| Compound | Space group | Case | Functional | Remark | Result | expt. |
|---|---|---|---|---|---|---|
| LaWB4 | Cmmm | - | revTPSS | - | DOS within ~0.4 eV of E_F 0.130 states/eV per atom | - |
| FeNiC2O6 | R-3, No. 148 | - | GGA-PBEsol | - | V/N 9 Å³/atom | - |
| Mg2SnSiO6 | R3 | - | HSE | - | calculated band-gap energy 5.1 eV | - |
| Ti3CrFe4S8 | P-3m1, No. 164 | - | RPBE | doubtful | DOS within ~0.4 eV of E_F 0.698 states/eV per atom; spin polarization around the Fermi energy -64.44 %; maximum site-projected spin moment 2.851 μ_B | - |
| Mg3Zn2O5 | C2/m, No. 12 | - | HSE06+D4 | - | calculated band-gap energy 4.6 eV | - |
| iridarsenite (IrAs2) | - | - | MACE-MPA-0+D3(BJ) (machine-learned potential) | - | V/N 18 Å³/atom | volume 17.34 Å³/atom (diffraction) |
| Si2CGe | Pmn21 | (100) surface, 5.2 Å film | GGA-PBEsol | - | work function φ 4.8 eV | - |
| CaZrIn3Sn3 | P4mm | neutral Ca vacancy, 32-atom cell, from the pure elements | PET-OMat-S (machine-learned potential) | - | ΔE_f 1.6 eV | - |
| MoSSe | P3m1, No. 156 | neutral Se vacancy (V_Se) (site 3 of 4), 36-site supercell | PBE+D3(BJ) | - | calculated largest eigenvalue gap in the neighborhood of the Fermi level 0.240 eV; calculated energy of the lowest unoccupied state relative to the highest occupied state 0.019 eV | MoSSe (P3m1): band gap 1.96 eV (film, 1 layer, 13 K, scanning tunnelling spectroscopy) |
| Bi3SbTe6 | Pm | - | PET-MAD-S 1.6+D3(BJ) (machine-learned potential) | - | V/N 35 Å³/atom | - |
| rocksalt MgSe | - | (0 0 1) surface plane, film thickness 10.9 Å | GGA-PBE | - | ionisation energy 5.4 eV | - |
| RbPb2AsBr2 | P-6m2, No. 187 | - | MACE-MPA-0 (machine-learned potential) | - | C44 13.45 GPa; Poisson's ratio (Hill) 0.301; longitudinal sound speed in the polycrystalline material 2.579 km s⁻¹; polycrystalline transverse sound velocity 1.375 km s⁻¹; Debye temperature Θ_D from the average sound velocity 139.4 K | - |